Computed values

We ran r2SCAN on the (001) surface of LaNiBN (space group P4/nmm) (7.4 Å film) and found that its vacuum work function is 1.95 eV.

We ran optB86b-vdW on a (001)-oriented NiCoSi2 surface (space group P21) (4.5 Å film) (remark: doubtful: it includes the strain energy of another functional's geometry) and found that its E_surf is 1.62 J m⁻².

When LaLuAl2O6 (space group Imm2) is calculated with MACE-MPA-0 (machine-learned potential), the formation energy per atom is -3.45 eV per atom.

We ran PET-OMAD-S (machine-learned potential) on ZnInGaTe4 (space group I-4) and found that its polycrystalline shear modulus in the Voigt-Reuss-Hill approximation is 19.35 GPa, its VRH-averaged elastic modulus E is 49.14 GPa, its second-order elastic constant C11 is 54.37 GPa, its second-order elastic constant C12 is 31.50 GPa, its second-order elastic constant C13 is 25.49 GPa and its second-order elastic constant C33 is 48.15 GPa.

When the N_C defect (site 2 of 2) in 4H-silicon carbide (1 in 16) is calculated with HSE06, the calculated widest DOS gap near the Fermi level E_F is 2.171 eV and the calculated HOMO-LUMO energy gap ΔE_HL is 0.000 eV. In experiments on undoped SiC (4H polytype, P63mc), the band gap is 3.26 eV.

We ran PBE on the neutral V_F defect in Cu2NF (space group P-4m2) (32-atom cell) and found that its mean radial shift ⟨Δr⟩ of the defect's first neighbours (negative if inward) is -0.044 Å and its largest displacement of a host atom is 0.206 Å.

When a (110)-oriented xenotime yttrium phosphate surface (12.2 Å film) is calculated with r2SCAN+rVV10, the VBM depth below vacuum is 7.67 eV.

We ran SCAN on LiAsF6 (lithium hexafluoroarsenate) (space group R-3) and found that its calculated widest DOS gap near the Fermi level E_F is 6.416 eV and its calculated HOMO-LUMO energy gap ΔE_HL is 6.416 eV.

We ran PET-OMat-S (machine-learned potential) on the neutral Cu_S defect (4-fold site) in CuCrS2 (copper chromium disulfide) (space group R3m) (28-atom cell, from the pure elements) and found that its defect formation enthalpy ΔH_f is 3.83 eV.

When a (001)-oriented gamma-stannous fluoride surface (space group P41212) (8.2 Å film) is calculated with PBEsol, the mean nearest-neighbour (NN) spacing is 2.074 Å, the film thickness t from the outermost nuclear positions is 7.001 Å and the shortest nearest-neighbor distance is 2.071 Å.

We ran PBE on the (11-20) surface of SnSi5 (space group P3m1) (6.0 Å film, hydrogen-capped) and found that its VBM depth below vacuum is 4.87 eV.

We ran PBEsol on Ti3Rb2KP3Br6 (space group P-62m) and found that its formation energy per atom is -1.09 eV per atom.

When the I_Br defect in SbSeBr (antimony selenobromide) (space group Pnma) (1 in 8) is calculated with LDA, the calculated widest DOS gap near the Fermi level E_F is 1.207 eV and the calculated HOMO-LUMO energy gap ΔE_HL is 1.207 eV. As measured, undoped SbSeBr (SbSI type, Pnma) has a band gap of 1.84 eV.

When Na7W (space group Pm-3) is calculated with PBE (remark: doubtful), the density of states within about 0.4 eV of the Fermi energy is 1.218 states/eV per atom.

We ran PBEsol on zinc-blende GaP (space group F-43m) and found that its calculated band gap E_g is 1.45 eV. Measurements on it find a band gap of 2.26 eV (300 K).

When an isolated sheet of BiSbTe3 (space group R3m) (1 layer) is calculated with HSE06@PBE (remark: doubtful), the VBM depth below vacuum is 5.22 eV.

When Mo2Ta2AsP3 (space group Cm) is calculated with PBEsol, the density of states within about 0.4 eV of the Fermi energy is 0.353 states/eV per atom.

We ran PBEsol on the neutral V_O defect (site 4 of 6) in Ti3SrBa2O9 (space group P4mm) (30-atom cell) and found that its largest displacement of a host atom is 0.270 Å.

When a (001)-oriented HfGa2-type Al2Ti surface (12.1 Å film) is calculated with LDA, the vacuum work function is 4.48 eV.

We ran LDA on Au2AgNaF8 (space group I422) (remark: doubtful: it includes the strain energy of another functional's geometry) and found that its ΔH_mix relative to AgAuF4 (I4/mcm) and NaAuF4 (I4/mcm) is 1.427 meV per atom.

When CdCuAl4O8 (space group F-43m) is calculated with PBE, the formation energy per atom is -2.34 eV per atom.

We ran PBE on the Ta_W defect in ReWO6 (space group P4/mmm) (1 in 4) and found that its density of states within about 0.4 eV of the Fermi energy is 0.147 states/eV per atom.

When zinc blende SiGe (space group F-43m) is calculated with PBE, the volumetric mass density is 3.817 g/cm^3, the mean nearest-neighbour (NN) spacing is 2.423 Å, the average bond length from Si to its 4 closest atoms is 2.423 Å and the average bond length from Ge to its 4 closest atoms is 2.423 Å.

When Pt3RbCsS4 (space group Fmm2) is calculated with PBE, the orientationally averaged effective hole mass (harmonic average) is 2.117 m₀, the polycrystalline shear modulus in the Voigt-Reuss-Hill approximation is 6.52 GPa, the VRH-averaged elastic modulus E is 17.47 GPa, the frequency of the highest optical mode at Γ in the computed cell is 375.3 cm^-1, the polycrystalline Poisson's ratio ν (Hill average) is 0.340 and the polycrystalline longitudinal elastic wave velocity v_l is 2.102 km/s.

We ran PBE on the (11-20) surface of In2Ga2AlP5 (space group R3m) (8.0 Å film) and found that its VBM depth below vacuum is 5.40 eV.

When NbHf2TiO8 (space group Pmmm) is calculated with rSCAN, the maximum local spin moment is 0.424 μB.

We ran PBEsol on a (11-20)-oriented wurtzite aluminum arsenide surface (space group P63mc) (10.0 Å film) and found that its E_surf is 0.74 J m⁻².

When TiZrSrBaO6 (space group F-43m) is calculated with r2SCAN, the volumetric mass density is 5.703 g/cm^3, the mean nearest-neighbour (NN) spacing is 2.163 Å, the cell length a is 8.122 Å, the average bond length from Ba to its 12 closest atoms is 2.872 Å and the average bond length from Sr to its 12 closest atoms is 2.872 Å.

When a (010) slab of InSb (indium antimonide) (space group Pmmn) (8.8 Å film) is calculated with PBEsol, the vacuum work function is 4.40 eV. As measured, InSb (zinc blende, F-43m) has a work function of 4.77 eV.

When the Hf_Ta defect in TaLi2SbO6 (space group R3) (1 in 4) is calculated with LDA, the total spin magnetic moment of the cell is 0.908 μB and the maximum local spin moment is 0.054 μB.

When the Li_Cu defect in Al3CuNi (space group P-3m1) (1 in 6) is calculated with SCAN (remark: doubtful: it includes the strain energy of another functional's geometry), the substitution energy E_sub is 1.04 eV.

When Se substituting for Te (next to 1 La and 4 Lu) in a sheet of LuLaTe6 (under +2.4% of biaxial strain in its plane, 16.7% Se) is calculated with revPBE, the vacuum work function is 5.26 eV.